Within HSE06, neutral Ga on the Al site (GaAl) (site 2 of 2) in ordered In0.25Ga0.25Al0.5Sb (Amm2) (32-atom cell, from the pure elements) (remark: doubtful: it includes the strain energy of another functional's geometry) is found to have a formation energy of 0.1 eV. Within PBEsol, As substituting for Ti in TiRh3 (Pm-3m) (1 in 8) is found to have a substitution energy of 1.8 eV. Within PBEsol, the (100) surface of CaRh2Al2 (P4/mbm) (11.1 Å film) is found to have a surface energy of 1.9 J/m2. a (100)-oriented Au2CoLa5 surface (Pbam) (4.5 Å film) was studied in r2SCAN, where its density of states within about 0.2 eV of the Fermi level equals 1.291 states/eV per atom. The (11-20) surface of RbMnVCl6 (P312) (6.3 Å film) was studied in PBEsol, where its net magnetic moment equals 0.8 μB/atom. YVO4 (I41/amd) was studied in M06, where its computed widest gap near the Fermi level equals 5.166 eV and its computed gap between filled and empty levels equals 5.166 eV. Experiment gives YVO4 (I41/amd) a band gap of 3.8 eV (zircon, single crystal, optical absorption and reflectance). Within N12, the (010) surface of Cd4ZnTe5 (Cm) (4.5 Å film) is found to have a computed band gap of 2.1 eV. In experiments on Cd0.8Zn0.2Te (alloy, F-43m), the optical gap is 1.57 eV (300 K, transmission cut-on energy, optical transmission). A Cu dopant on a Rh site (CuRh) (14-fold site) in B2FeRh5Ti2 (P4/mbm) (1 in 20) was studied in HSE06 (remark: doubtful: it includes the strain energy of another functional's geometry), where its substitution energy equals 1.7 eV. Zr6Co3RuSn6 (P-6) was studied in PBEsol, where its formation energy equals -0.5 eV/atom. Within PBEsol, a (10-10)-oriented BaGaPd2 surface (P63/mmc) (11.4 Å film) is found to have a density of states within about 0.2 eV of the Fermi level of 0.665 states/eV per atom. Within HSEsol, a (10-10)-oriented SSc2 surface (P63/mmc) (14.8 Å film) is found to have a density of states within about 0.2 eV of the Fermi level of 0.722 states/eV per atom. a (100)-oriented CNO2Sc4 surface (I4/mmm) (11.2 Å film) was studied in MS1 (remark: doubtful), where its work function equals 2.1 eV.